First-principles data

crystal & symmetry & system & method & result & lab value \\
\hline
ZrAl4C4 & P-3m1 & - & G0W0@r²SCAN & lifetime of electrons at 2 eV by G0W0 9.3 fs; inelastic mean free path of electrons at 2 eV by G0W0 6.5 nm; inelastic mean free path of electrons at 5 eV by G0W0 2.3 nm; lifetime of holes at 2 eV by G0W0 5.8 fs; inelastic mean free path of holes at 2 eV by G0W0 2.5 nm & - \\
Cd3ZnO4 & Pmn21 & start: HSE06 & G0W0@HSE06 with spin-orbit coupling & theoretical band gap 1.9 eV & Cd3ZnO4 (alloy, Fm-3m): optical gap = 2.8 eV \\
HfSiSe (hafnium silicon selenide) & P4/nmm & - & r²SCAN & volume 19 Å³ per atom & volume = 18.27 Å³/atom (diffraction) \\
Rb2AgPS4 & P-1 & - & BSE on r²SCAN & linear dichroism of the S K edge 0.63 Mb; depth of the S K edge's first peak under the conduction band by the Bethe-Salpeter equation 1.8 eV & - \\